First-principles data

We ran PBEsol on Zr5TiZn2In4 [I4/mmm] and found that its volume is 19.6 Å³ per atom. We ran vdW-DF-cx on SrLaZn₂Sb₂ [P3̄m1, No. 164] and found that its density of states within about 0.2 eV of the Fermi level is 0.531 states/eV per atom. We ran r²SCAN on Cd₃Sc₃P₃SeS₂ [Cm, No. 8] (remark: doubtful) and found that its mean electron effective mass is 0.59 electron masses. We ran GLLB-SC on CaO [P6₃/mmc, No. 194] and found that its calculated band gap is 6.70 eV. In the lab, CaO (Fm-3m) shows a band gap of 7.0 eV. We ran r2SCAN+SOC on FrGaTe₂ [P6₃/mmc, No. 194] and found that its formation energy is -0.54 eV per atom. When Ru [Cmcm] is calculated with optB86b-vdW, the density of states within about 0.4 eV of the Fermi level is 0.827 states/eV per atom. We ran r²SCAN on LaSc2Mg3 [P4/mmm] and found that its formation energy is -0.06 eV per atom. We ran r²SCAN on tetragonal rutile SnO₂ (-3% uniaxial strain along [001], other dimensions held) and found that its mean distance to the nearest neighbour is 2.040 Å, its shortest distance from Sn to its first shell of neighbours is 2.040 Å and its longest distance from Sn to its first shell of neighbours is 2.051 Å. When β-Bi₂Ti₄O₁₁ (+2% biaxial strain in the (001) plane, other dimensions held) is calculated with r²SCAN, the lowest optical phonon at the zone centre (negative if imaginary) is -80.16 cm⁻¹. When ordered Mg₀.₅Zn₀.₅O [Pmn2₁, No. 31] (-0.8% biaxial strain in the (001) plane) is calculated with MACE-MPA-0 (machine-learned potential), the volume is 12.7 Å³ per atom. We ran rev-vdW-DF2 on ordered Mg₀.₅Zn₁.₅Pt [P6/mmm, No. 191] and found that its formation energy is -0.45 eV per atom. We ran HSE06 on Zn₂HfO₄ [C2/m, No. 12] (+1% biaxial strain in the (010) plane, other dimensions held) (remark: without LO-TO splitting) and found that its highest zone-center phonon frequency is 719 cm⁻¹.